Computed values

- Br6Cs2CuIn (Fm-3m), at 1.5 GPa: SevenNet-l3i5 (machine-learned potential) average volume per atom 31.0 Å³/atom
- AgAlTe2 (P-3m1), -1.5% biaxial strain in the (0001) plane: PBE calculated E_gap 0.00 eV; vs expt.: unstrained AgAlTe2 (I-42d): band gap = 2.3 eV
- Cu2SiO4 (Fd-3m): PBEsol E_f -1.41 eV atom⁻¹
- MoP4Ta2W (Pmm2): PET-OMAD-S (machine-learned potential) average volume per atom 14.8 Å³/atom
- MgRu6As2P2 (Amm2), +2% biaxial strain in the (001) plane: PBE lattice parameter a 3.708 Å, unit cell dimension b 7.203 Å, cell parameter along the c axis 12.23 Å, density 8.566 g/cm3, average nearest-neighbour interatomic distance 2.444 Å, minimum first-shell coordination distance d_min of Mg 2.826 Å
- CsTlBr2 (P-3m1): PBEsol harmonic average of the effective mass of holes over crystal directions 1.433 m₀, Voigt–Reuss–Hill shear modulus 5.79 GPa, VRH-averaged elastic modulus E 15.46 GPa, C11 19.38 GPa, C12 13.12 GPa
- NaCl-type indium phosphide: GFN1-xTB (tight binding) (remark: without LO-TO splitting) highest phonon wavenumber at q = 0 (without LO–TO splitting) 237 cm-1; vs expt.: InP (zinc blende, F-43m): highest zone-centre phonon = 305 cm⁻¹ (single crystal, 300 K, Raman scattering)
- CN5Ti6 (P2/m), +0.8% biaxial strain in the (001) plane: PBEsol average volume per atom 9.5 Å³/atom
- Al4SSe2Te (P3m1): r2SCAN harmonic average of the effective mass of holes over crystal directions 0.319 m₀
- MoS4Ti (P-6m2), -3% biaxial strain in the (0001) plane: PBE+D3(BJ) average volume per atom 16.8 Å³/atom
- N4SiZr2 (Pm): GLLB-SC calculated E_gap 3.76 eV
- HfMoNa2O6 (R3), +1% uniaxial strain along [1-100]: PBEsol (remark: doubtful) harmonic average of the effective mass of holes over crystal directions 3.200 m₀
- AuCuSn2 (R-3), +2% biaxial strain in the (0001) plane: PET-MAD-S 1.6 (machine-learned potential) total energy per atom referenced to zero strain 7.327 meV atom⁻¹, half-trace of the in-plane stress tensor (compression negative) 2.762 GPa
- InGaO3 (R-3): HSE06 calculated E_gap 3.12 eV; vs expt.: InGaO3 (β-Ga2O3 type, C2/m): band gap = 3.3 eV (approximate)
- rubidium calcium chloride (Pm-3m): PBE average volume per atom 32.1 Å³/atom
- CuOSSr (Pm), -3% uniaxial strain along [100], other dimensions held: LDA average nearest-neighbour interatomic distance 2.094 Å, minimum first-shell coordination distance d_min of S 2.133 Å, maximum distance from S to its first-shell neighbors 2.560 Å
- BeHg2O5Zn2 (C2/m): PBE average volume per atom 13.0 Å³/atom
- NbOI2 (C2), -3% uniaxial strain along [001], other dimensions held: PBE+D3(BJ) average nearest-neighbour interatomic distance 2.334 Å, minimum first-shell coordination distance d_min of Nb 1.853 Å, maximum distance from Nb to its first-shell neighbors 2.040 Å
- wurtzite cadmium selenide (P63mc), -0.75% biaxial strain in the (0001) plane: SevenNet-0+D3(BJ) (machine-learned potential) total energy per atom referenced to zero strain 0.732 meV atom⁻¹, half-trace of the in-plane stress tensor (compression negative) -0.550 GPa
- CrN2Ta (P3m1), no spin: PBEsol lattice parameter a 3.193 Å, cell parameter along the c axis 5.076 Å, density 9.669 g/cm3, average nearest-neighbour interatomic distance 1.946 Å
- Co3GePd3Si2 (P-6), spins alternating (0001) planes: PBEsol net spin moment 0.00 μB/atom
- δ′-NbN (P63/mmc), -0.5% biaxial strain in the (0001) plane: PBEsol lattice parameter a 2.943 Å, cell parameter along the c axis 5.519 Å, density 8.578 g/cm3, average nearest-neighbour interatomic distance 2.189 Å, minimum first-shell coordination distance d_min of Nb 2.189 Å, maximum distance from Nb to its first-shell neighbors 2.189 Å; vs expt.: unstrained NbN (phase not stated): density = 8.4 g/cm³ (298 K); unstrained NbN (δ (NbN II), hexagonal, P63/mmc): a = 2.968, c = 5.535 Å (X-ray powder diffraction)
- ordered Zr0.25Hf0.75O2 (Cmmm): MACE-MPA-0 (machine-learned potential) E_f -3.65 eV atom⁻¹
- AlFePdRh (Pmmm): r2SCAN (remark: not the ground state) mean density of states in a window of roughly ±0.2 eV centred on E_F 0.594 states/eV per atom, avg. Fermi velocity v_F 3.811 10⁵ m/s, spin polarization P close to the Fermi level -45.52 %, maximum local spin moment 3.202 Bohr magnetons